crystal & symmetry & system & theory & remark & highest optical phonon frequency at Γ [cm^-1] & measured \\
\hline
aluminum arsenide & - & -1.6% strain applied along the [001] axis & PET-OMAD-S (machine-learned potential) & without LO-TO splitting & 353 & unstrained AlAs (zinc blende, F-43m): highest zone-centre phonon 363 cm⁻¹ (Raman) \\
wurtzite cadmium sulfide & - & - & GGA-PBEsol & without LO-TO splitting & 296 & CdS (F-43m): highest zone-centre phonon 246 cm⁻¹ (film, 4.1 nm, 100 K, in situ resonant Raman) \\
Nb1 W2 & I4/mmm & - & DFT-LDA & without LO-TO splitting & 255 & - \\
Nb1 W4 & R-3m & - & GGA-PBEsol & without LO-TO splitting & 254 & - \\
beta-tin & - & at 2 GPa & DFT-LDA & without LO-TO splitting & 146 & Sn (beta-Sn, body-centred tetragonal, I41/amd) at ambient pressure: highest zone-centre phonon 125.1 cm⁻¹ (300 K, Raman scattering) \\
calcite-type gallium borate & R-3c & - & GGA-PBEsol & without LO-TO splitting & 1232 & - \\
Cu2 Ta1 Ti1 & P-6m2 & - & EAM (force field) & without LO-TO splitting & 264 & - \\
LiH & Fm-3m & - & PET-OMAD-S (machine-learned potential) & without LO-TO splitting & 541 & highest zone-centre phonon 590.4 cm⁻¹ (zone-centre TO phonon) \\
As2 K4 Zn1 & R-3m & +1% biaxial strain parallel to (0001) & PET-MAD-S 1.6 (machine-learned potential) & without LO-TO splitting & 334 & - \\
MgGeN2 & I-42d & - & PET-OMAD-S (machine-learned potential) & without LO-TO splitting & 726 & - \\
fluorite-type PtAl2 & Fm-3m & +4.5% biaxial strain in the (110) plane, other dimensions held & GGA-PBEsol & without LO-TO splitting & 254 & - \\
InScAl2N4 & R-3m & - & GGA-PBEsol & without LO-TO splitting & 721 & - \\
AlB2P2As & I-4m2 & - & r2SCAN+D4 & without LO-TO splitting & 710 & - \\
CuAu-I AlGaAs2 & - & - & GGA-PBEsol & without LO-TO splitting & 367 & - \\
As3 In4 Sb1 & P3m1 & - & PET-OMAD-S (machine-learned potential) & without LO-TO splitting & 210 & - \\
Ir1 Ta2 W1 & P4/mmm & - & GGA-PBEsol & without LO-TO splitting & 188 & - \\
NaInO2 & R-3m & - & GGA-PBEsol & without LO-TO splitting & 474 & - \\
hcp hafnium & P63/mmc & at 4 GPa & GGA-PBE & without LO-TO splitting & 109 & - \\
cubic spinel zinc indium sulfide & - & - & GGA-PBEsol & without LO-TO splitting & 350 & - \\
rock-salt hafnium carbide & - & at 8 GPa & GGA-PBEsol & without LO-TO splitting & 481 & - \\
half-Heusler LiCdN & F-43m & - & PET-OMAD-S (machine-learned potential) & without LO-TO splitting & 334 & - \\
rhombohedral potassium niobate & - & - & GGA-PBEsol & without LO-TO splitting & 567 & highest zone-centre phonon 600 cm⁻¹ (A1(TO) frequency) \\
HfSiC2 & P3m1 & - & GGA-PBEsol & without LO-TO splitting & 782 & - \\
In2PAs & P-4m2 & - & GGA-PBEsol & without LO-TO splitting & 310 & - \\